1. rucklidgeite (Bi2PbTe4) in R-3m, rhombohedral, sheet, 2 monolayers: DFT (r2SCAN) IP 5.16 eV
2. InCu2LaO4(010) slab in C2/m, monoclinic, d_slab = 9.1 Å: hybrid DFT (HSE06) IP 4.80 eV
3. HfZrSe4, sheet: HSE06@PBE IP 5.91 eV
4. potassium hydrosulfide(110) slab in P21/m, monoclinic, d_slab = 9.5 Å: DFT (r2SCAN) IP 4.81 eV
5. SiGe in P-3m1, (11-20) surface, 5.9 Å film, hydrogen-capped: DFT-PBE IP 5.08 eV
6. tetragonal rutile tin dioxide(100) slab, d_slab = 9.6 Å: DFT-PBE IP 8.02 eV [experimental value: SnO2 (P42/mnm): ionisation energy = 7.9 eV (valence band maximum relative to vacuum)]
7. InGaNAs in R3m, (11-20) surface, 3.6 Å film: DFT (LDA) IP 5.35 eV
8. rutile germanium dioxide(001) slab, d_slab = 5.8 Å: revTPSS IP 8.17 eV
9. WSTe, sheet: DFT-PBE (remark: doubtful) IP 4.29 eV
10. CuPt-type In0.5Al0.5P(11-20) slab, d_slab = 8.0 Å: DFT-PBE IP 5.70 eV
11. ordered GeS0.5Se0.5, sheet: LAK (remark: doubtful) IP 4.24 eV
12. CdMg2O3(010) slab in Immm, orthorhombic, d_slab = 9.0 Å: revPBE IP 4.71 eV
13. chalcopyrite copper indium diselenide(110) slab, d_slab = 8.3 Å: DFT-PBEsol IP 5.06 eV [experimental value: CuInSe2 (I-42d): ionisation energy = 5.65 eV (single crystal, (011) face, photoelectron spectroscopy)]
14. Cu4OS in P-43m, (110) surface, 9.6 Å film: PBE+U IP 5.55 eV
15. WMo2S3Se3 in Cm, sheet, 2 layers: optB88-vdW (remark: doubtful) IP 4.50 eV
16. Be4CdS3Se2(11-20) slab in R3m, rhombohedral, d_slab = 3.6 Å: hybrid DFT (HSE06) IP 7.09 eV
17. ordered Sr0.5Ca0.5H2(100) slab in Pmn21, orthorhombic, d_slab = 5.6 Å: optB88-vdW IP 4.46 eV
18. Li2ClF(110) slab in P4/mmm, tetragonal, d_slab = 11.9 Å: HSE06@PBE (remark: doubtful: the cells may differ in a second way, such as a distortion that only some of them made, so their differences needn't come from the stated change) IP 8.73 eV
19. GaIn2P2As(010) slab in Imm2, orthorhombic, d_slab = 12.2 Å: DFT (r2SCAN) IP 5.17 eV
20. AlGaPSb(11-20) slab in R3m, rhombohedral, d_slab = 4.1 Å: DFT (LDA) IP 5.40 eV
21. SnSb2Te4 in R-3m, sheet, 1 layer: rVV10 IP 5.13 eV
22. InGaNSb in P3m1, (11-20) surface, 7.8 Å film: PBE+D4 IP 4.50 eV
23. ordered InP0.5As0.5(110) slab in I-42d, tetragonal, d_slab = 4.3 Å: DFT (r2SCAN) IP 5.46 eV
24. BN, (110) film, about 8 Å thick: revPBE IP 6.45 eV